Calculated properties

At the PBEsol level, half-Heusler HfIrSb shows a CBM effective mass of 0.20 m_e.
According to r2SCAN, ordered Mg0.5Zn0.5Se [R3m] has a lowest optical phonon frequency at Γ (imaginary shown as negative) of 55.79 cm⁻¹, a directionally averaged lattice thermal conductivity κ_L at 300 K of 14.09 W m-1 K-1, a lattice thermal conductivity perpendicular to the c axis at 300 K of 14.57 W m-1 K-1, a κ_L along the c axis at 300 K of 13.13 W m-1 K-1 and a direction-averaged lattice contribution to the thermal conductivity at 300 K with every element isotopically pure of 15.02 W m-1 K-1.
According to HISS, VCu4 [C2/m] (remark: not the ground state) has a density of states within about 0.4 eV of the Fermi energy of 0.229 states/eV per atom and a maximum atom-resolved spin moment of 2.512 μB.
According to HISS, Sc3CoNiPt [I4/mmm] has a density of states within about 0.4 eV of the Fermi energy of 0.374 states/eV per atom, a spin polarisation near the Fermi level of 29.88 % and a maximum atom-resolved spin moment of 1.667 μB.
At the HISS level, V3S3SeTe2 [Cm] (on the lattice of Mo3S3SeTe2) (remark: doubtful: the cells may be in different spin or electronic states, so their differences needn't come from the stated change) shows a maximum atom-resolved spin moment of 1.306 μB.
At the PBEsol level, Na2Pt2P2SO7 [Cm] shows an atomic volume of 16.1 Å³/atom.
At the WC level, Li2TlAsI6 [R-3] (-1% uniaxial strain along [0001]) shows an atomic volume of 35.9 Å³/atom.
At the PBEsol level, Cs3RbSe2 [P-4m2] (at 0.5 GPa) shows a lowest optical phonon frequency at Γ (imaginary shown as negative) of 42.92 cm⁻¹, an average ε_∞ of 3.667, an isotropically averaged refractive index n(λ → ∞) of 1.915 and a birefringence n_∥ − n_⊥ relative to the optic axis of 0.000.
According to HSE06, Pb2CdSnTe4 [R3m] (+1% uniaxial strain along [0001]) has an atomic volume of 32.5 Å³/atom.
According to PET-OMat-S (machine-learned potential), BeCd4S2Se3 [Imm2] has an atomic volume of 25.5 Å³/atom.
At the SG4 level, ordered In0.5Al0.5Te [I4/mcm] (remark: without LO-TO splitting) shows a maximum zone-center phonon frequency (no LO-TO splitting) of 327 cm⁻¹.
At the r2SCAN level, Cs2LiAlCl6 [Fm-3m] (+0.75% biaxial strain in the (111) plane) shows a lowest optical phonon frequency at Γ (imaginary shown as negative) of 51.25 cm⁻¹.
At the optPBE-vdW level, CaLaPtCu [P3m1] shows a density of states within about 0.2 eV of the Fermi energy of 0.640 states/eV per atom and an average electron speed at the Fermi level of 3.546 10⁵ m/s.
At the PBEsol level, Li2CdGeSe4 [I-42m] (remark: doubtful) shows an average ε_∞ of 8.374 and an isotropically averaged refractive index n(λ → ∞) of 2.894.
At the HSE06 level, NaAlSnSe4 [I-4] shows a computed energy band gap of 3.09 eV.
According to HSE06, ordered K0.5Li0.5CuBr2 [I222] (+0.5% uniaxial strain along [010]) has a lowest optical phonon frequency at Γ (imaginary shown as negative) of 31.75 cm⁻¹.
According to AM05, Li2O [Fm-3m] (+0.8% biaxial strain in the (110) plane) has an atomic volume of 8.3 Å³/atom. When unstrained Li2O (Fm-3m) is measured, the volume is 8.18 Å³/atom (diffraction).
According to PBEsol, YAl3O6 [R-3] has an E_f of -3.06 eV/atom.
According to HSE06, PtRhB2 [I-4m2] (at 3 GPa) has a computed energy band gap of 0.00 eV.
According to PBEsol, ordered Mg0.25Cd0.25Hg0.5Se0.25Te0.75 [Cm] has a transverse sound velocity v_t of the polycrystalline aggregate of 1.407 km s⁻¹ and a Debye temperature from elastic constants of 147.6 K.
At the PET-OMAD-S (machine-learned potential) level, Ba2AuAs [R3m] shows a B_0 of 26 GPa.
According to HSE06+D3(BJ), Bi3S3O2 [I4/mmm] (+0.8% biaxial strain in the (001) plane) has a computed lowest direct band-gap energy E_dir of 0.751 eV, an E(ε) − E(0) of 1.715 meV/atom and a mean biaxial stress (tension positive) of 1.725 GPa.
At the HSE06 level, MgLaMn2Al [F222] shows a density of states within about 0.4 eV of the Fermi energy of 0.537 states/eV per atom and a spin polarisation near the Fermi level of 7.51 %.
According to AM05, HP3-SiS2 (+0.75% uniaxial strain along [110]) has an atomic volume of 22.3 Å³/atom. In experiments on unstrained SiS2 (I-42d), the volume is 21.34 Å³/atom (diffraction).
At the HSE06 level, RbMgAgTe2 [I-4m2] (-1% uniaxial strain along [001]) shows a computed lowest direct band-gap energy E_dir of 2.369 eV.
At the PBEsol level, CaMgHfZrN4 [P2/m] shows a B_0 of 181 GPa.
At the LDA level, BaMg2P2 [P-3m1] shows an atomic volume of 23.9 Å³/atom.
According to LDA, ZrIrPtZn [I-4m2] has an atomic volume of 15.4 Å³/atom.
At the PBEsol level, SrYAl4 [I-4m2] shows an atomic volume of 24.1 Å³/atom.
According to PBEsol, Fe7Ni [R-3m] has a transverse sound velocity v_t of the polycrystalline aggregate of 3.272 km s⁻¹ and a Debye temperature from elastic constants of 488.3 K.
At the r2SCAN level, TaMo2Ga [P4/mmm] shows an atomic volume of 16.0 Å³/atom.
At the PET-OMat-S (machine-learned potential) level, AuCuGaAl [Cmme] (remark: without LO-TO splitting) shows a maximum zone-center phonon frequency (no LO-TO splitting) of 305 cm⁻¹.